Within DFT (PBEsol), CuSnZn2O4 (space group Pmm2) is found to have an energy of formation of -1.06 eV per atom. SrYMg4Pt2 (space group Amm2) was studied in HSE06 hybrid DFT, where its density of states within about 0.2 eV of the Fermi level equals 0.455 states/eV per atom. Within HSE06 hybrid DFT, Mg3Hg4Se2Te5 (space group R3m) is found to have a volume of 32.5 Å³ per atom. Within DD-r²SCANH, Mg4SSe2Te (space group Fmm2) is found to have a median energy of the optical transitions of 7.700 eV. InGaSTe (space group Ima2) (at 3 GPa) was studied in DFT (PBEsol), where its volume equals 23.4 Å³ per atom. ZrNb3Se8 (space group R-3m) (biaxially strained by +1.2% in the (0001) plane) was studied in r²SCAN+rVV10, where its strain normal to the (0001) plane equals -0.556 %. Mg2ZnCdO4 (space group P1) (ordered P1 structure) was studied in rev-vdW-DF2, where its mean electron mass equals 0.24 electron masses. Ca2Au4Zn3Ga (space group P-4m2) (under uniaxial strain of -4.5% in the [110] direction) was studied in r2SCAN meta-GGA, where its volume equals 19.8 Å³ per atom. Within HSE06 hybrid DFT, HgGe2SnSe4 (space group Cmmm) (on the lattice of HgGe2SnS4) is found to have a calculated band gap of 0.00 eV. Within DFT (PBEsol), Sc2CoGa2 (space group Amm2) is found to have an energy of formation of -0.55 eV per atom. ZnSiO3 (space group Pnma) was studied in PBEsol+U, where its calculated band gap equals 3.94 eV. Within DFT (PBEsol), Co2PdFe4 (space group I4mm) is found to have a volume of 11.6 Å³ per atom. Within r2SCAN meta-GGA, WIrO4 (space group Cmmm) (biaxially strained by -0.5% in the (100) plane) is found to have a density of states within about 0.2 eV of the Fermi level of 0.230 states/eV per atom, an energy relative to the unstrained cell of 1.241 meV/atom and a mean in-plane stress, positive in tension of -3.178 GPa. Within HSE06 hybrid DFT, SrCo3V4O12 (space group Im-3) (remark: doubtful: the run may have ended in a false, metastable or unconverged electronic or spin state) is found to have a net moment of 0.35 μB per atom. Cu3Sn (space group P63/mmc) was studied in r2SCAN meta-GGA, where its volume equals 14.1 Å³ per atom. In the lab, Cu3Sn (Cmcm) shows a volume of 14.28 Å³/atom (293 K, diffraction). Within v2-sregTM, Cr3B4 (space group Immm) (-2.4% uniaxial strain along [001], other dimensions held) is found to have a density of states within about 0.2 eV of the Fermi level of 0.646 states/eV per atom.